{"compound": "Ti2Pt2GeSi", "space_group": "R3m", "system": "ε_biax = +1.6% in the (0001) plane, all other strains zero", "method": "PBE", "m_e* [m_0]": 0.58}
{"compound": "MgCd2HgSe4", "space_group": "Amm2", "method": "PBE", "m_e* [m_0]": 0.04}
{"compound": "B2NP", "space_group": "Amm2", "method": "r2SCAN+D3(BJ)", "m_e* [m_0]": 0.47}
{"compound": "InY2AlN4", "space_group": "P3m1", "system": "under biaxial strain of -1% in the (0001) plane", "method": "LDA", "m_e* [m_0]": 0.19}
{"compound": "AgNbO3", "space_group": "Pm-3m", "system": "on the lattice of NaNbO3", "method": "r2SCAN", "m_e* [m_0]": 0.41}
{"compound": "Ga2InN3", "space_group": "R3", "method": "r2SCAN", "m_e* [m_0]": 0.12}
{"compound": "NaKTaNbO6", "space_group": "R3", "method": "optB86b-vdW", "m_e* [m_0]": 0.57}
{"compound": "Ta2O5", "space_group": "Pmmn", "system": "-3% uniaxial strain along [001]", "method": "GLLB-SC", "m_e* [m_0]": 0.52}
{"compound": "HfTiO4", "space_group": "P21/c", "method": "PBE", "m_e* [m_0]": 1.06}
{"compound": "CaIn2SbP", "space_group": "P63mc", "method": "LAK", "m_e* [m_0]": 0.23}
{"compound": "Sr6SiGeO2", "space_group": "Imm2", "method": "PBE", "remark": "doubtful: the gap is so narrow that the bands may be inverted", "m_e* [m_0]": 0.09}
{"compound": "Ga2AlN3", "space_group": "C2/c", "system": "on the lattice of Sc2AlN3", "method": "PBEsol", "m_e* [m_0]": 0.24}
{"compound": "SnSSe", "space_group": "P-3m1", "method": "r2SCAN+rVV10", "m_e* [m_0]": 0.33}
{"compound": "Zn3InGaO6", "space_group": "R3m", "system": "under biaxial strain of +3.6% in the (0001) plane", "method": "mBJ", "remark": "doubtful: the differences between the cells may be largely numerical noise or rounding", "m_e* [m_0]": 0.33, "experimental value": "unstrained Zn3InGaO6 (R-3m): electron mass 0.2 m_e (Seebeck coefficient against carrier density)"}
{"compound": "YSc2InN4", "space_group": "Pmm2", "system": "+1% biaxial strain in the (001) plane", "method": "PBEsol", "m_e* [m_0]": 0.26}
{"compound": "GaAl7N8", "space_group": "P3m1", "system": "with the lattice vectors of InAl7N8", "method": "PBEsol", "m_e* [m_0]": 0.29}
{"compound": "3C-SiC", "space_group": "F-43m", "method": "PBEsol", "remark": "doubtful: the result may have an error that comes from the set-up or the analysis", "m_e* [m_0]": 0.29, "experimental value": "electron mass 0.31 m_e (zincblende)"}
{"compound": "GaAlSb2", "space_group": "Cm", "system": "shear strain of +2.25% between the [100] and [010] directions", "method": "PBE", "m_e* [m_0]": 0.03}
{"compound": "Cs2HgCl4", "space_group": "P21", "method": "PBEsol", "m_e* [m_0]": 0.64}
{"compound": "rhombohedral KNbO3", "method": "PBE", "m_e* [m_0]": 0.93}
{"compound": "LiBiO3", "space_group": "R-3c", "method": "PBE", "m_e* [m_0]": 0.53}
{"compound": "GeSi13", "space_group": "R3m", "system": "under biaxial strain of -1% in the (0001) plane", "method": "GFN1-xTB (tight binding)", "m_e* [m_0]": 0.34}
{"compound": "Ge4SSe3", "space_group": "Pm", "system": "+1% uniaxial strain parallel to [001]", "method": "GLLB-SC", "m_e* [m_0]": 0.27}
{"compound": "HfSnO4", "space_group": "Cmmm", "system": "+1.6% biaxial strain in the (100) plane, other dimensions held", "method": "AM05", "m_e* [m_0]": 0.29}